DFT results

We ran DFT (PBEsol) on V2In [I4/mmm, No. 139] (-3% biaxial strain in the (001) plane, other dimensions held) (remark: without LO-TO splitting) and found that its top zone-centre optical mode is 313 cm^-1.

We ran HSE06 hybrid DFT on In2AlGaSe4 [C2] and found that its theoretical minimum vertical band gap is 1.684 eV and its mh* (harmonic average over directions) is 0.541 m₀.

We ran HSE06 hybrid DFT on IrPt2Pd [P4/mmm, No. 123] and found that its volume is 14.8 Å3/atom.

We ran r2SCAN meta-GGA on Mg2Hg2TeSe3 [Cm, No. 8] (remark: doubtful) and found that its mh* (harmonic average over directions) is 0.310 m₀.

We ran r2SCAN meta-GGA on SrPt2Al [R-3m, No. 166] and found that its density of states within about 0.2 eV of the Fermi energy is 0.359 states/eV per atom, its avg. Fermi velocity vF is 6.468 10⁵ m/s, its ħω_p (directional average) is 5.068 eV, its Drude plasma frequency for light polarized in the basal plane is 5.855 eV, its Drude ħω_p (c-axis component) is 2.914 eV and its orientationally averaged ρλ figure of merit is 15.59 10⁻¹⁶ Ω m².

We ran DFT (PBEsol) on RhCu3 [Cmmm, No. 65] and found that its B0 is 196 GPa.

When GaIn4As3P2 [R3m, No. 160] (at 2 GPa) is calculated with r2SCAN meta-GGA, the cell parameter a is 4.156 Å, the c is 51.14 Å, the theoretical density is 5.312 g/cm³, the mean nearest-neighbor separation is 2.523 Å, the smallest first-neighbour distance of gallium is 2.429 Å and the longest Ga–X distance (X = first-shell neighbor) is 2.488 Å.

When Ca2MgNi2 [Immm, No. 71] is calculated with BEEF-vdW, the density of states within about 0.2 eV of the Fermi energy is 0.507 states/eV per atom.

We ran PET-MAD-S 1.6 (machine-learned potential) on Ir5ZnAl4 [P4/mmm, No. 123] and found that its G_Hill is 124.8 GPa, its modulus of elasticity (Hill average) is 313.1 GPa, its C11 is 368.0 GPa, its C12 is 136.6 GPa, its C13 is 132.7 GPa and its C33 is 366.6 GPa.

When MoNb4N5 [P-6m2, No. 187] is calculated with mBEEF, the density of states within about 0.2 eV of the Fermi energy is 0.203 states/eV per atom.

We ran MGGAC on ScLaAgCu [F-43m] and found that its density of states within about 0.2 eV of the Fermi energy is 0.857 states/eV per atom.

We ran TM on rutile NbO2 [P42/mnm] and found that its theoretical E_gap is 0.00 eV. Experimentally, NbO2 (I41/a) has a band gap of 0.88 eV.

We ran r2SCAN meta-GGA on Ga7PAs6 [R3m, No. 160] and found that its minimum optical phonon frequency ω_min at the Γ point (imaginary modes negative) is 37.37 cm^-1, its Tr(κL)/3 at 300 K is 33.07 W m⁻¹ K⁻¹, its lattice contribution to the thermal conductivity normal to the c axis at 300 K is 35.51 W m⁻¹ K⁻¹, its lattice thermal conductivity parallel to c (300 K) is 28.21 W m⁻¹ K⁻¹ and its isotopically pure lattice thermal conductivity κ_pure at 300 K, averaged over x, y and z is 33.81 W m⁻¹ K⁻¹.

We ran SCAN on MnTe [F-43m] and found that its maximum atom-resolved spin moment is 4.484 μB. Experiment gives MnTe (NiAs type, P63/mmc) an ordered moment of 5 μB (for Mn).

We ran HSE06 hybrid DFT on RuGa2Al6 [P-62m, No. 189] and found that its volume is 16.0 Å3/atom.

We ran r2SCAN meta-GGA on BaSrYAsO6 [F-43m, No. 216] and found that its E_form is -2.84 eV/atom.

When Zr6Si2P [P-62m, No. 189] is calculated with DFT-LDA, the density of states within about 0.2 eV of the Fermi energy is 0.337 states/eV per atom.

When bismuth selenide [P2_1/m, No. 11] (-3% biaxial strain in the (100) plane) is calculated with r2SCAN meta-GGA (remark: without LO-TO splitting), the top zone-centre optical mode is 183 cm^-1. When unstrained Bi2Se3 (rhombohedral alpha, R-3m) is measured, the highest zone-centre phonon is 172 cm⁻¹ (single crystal, Raman spectroscopy).

We ran LC-ωPBE on Ba2ScFeO6 [Fm-3m] (remark: not the ground state) and found that its magnetic moment per atom is 0.30 Bohr magnetons per atom.

When BaMgPtO3 [C2/m, No. 12] is calculated with DFT (PBEsol), the ΘD (elastic) is 325.4 K.

When BeCdGe2Bi4 [I-4, No. 82] is calculated with PET-OMat-S (machine-learned potential), the E_form is 0.23 eV/atom.

When Pb2Be4S3Se3 [P3m1, No. 156] (on the lattice of Hg2Be4S3Se3) is calculated with r2SCAN meta-GGA, the minimum optical phonon frequency ω_min at the Γ point (imaginary modes negative) is -64.41 cm^-1.

We ran r2SCAN meta-GGA on Ga7P5As2 [R3m, No. 160] (on the lattice of Al7P5As2) and found that its theoretical minimum vertical band gap is 1.469 eV.

When chi-WCo3 (-3% uniaxial strain along [0001], other dimensions held) is calculated with DFT-LDA, the density of states within about 0.2 eV of the Fermi energy is 0.995 states/eV per atom and the maximum atom-resolved spin moment is 0.000 μB.